{"compound": "KAcO2", "space_group": "I41/amd", "method": "r²SCAN", "mean atomic volume [Å³/atom]": 20}
{"compound": "VO2(ClO2)", "space_group": "No. 4", "method": "r2SCAN+rVV10", "mean atomic volume [Å³/atom]": 13}
{"compound": "LiSrIrH6", "space_group": "F-43m", "method": "r²SCAN", "mean atomic volume [Å³/atom]": 11}
{"compound": "NaInTi2O2", "space_group": "No. 187", "method": "r²SCAN", "mean atomic volume [Å³/atom]": 14}
{"compound": "K2SrIr", "space_group": "P-3m1", "method": "r²SCAN", "mean atomic volume [Å³/atom]": 51}
{"compound": "AgNO3 (lunar caustic)", "space_group": "No. 15", "observed": "AgNO3 (Pbca): volume = 12.97 Å³/atom (diffraction)", "method": "r2SCAN+rVV10", "mean atomic volume [Å³/atom]": 12}
{"compound": "Hf3Zr9O4", "space_group": "R32", "method": "r2SCAN+rVV10", "mean atomic volume [Å³/atom]": 18}
{"compound": "InIO4", "space_group": "No. 63", "method": "r2SCAN+rVV10", "mean atomic volume [Å³/atom]": 13}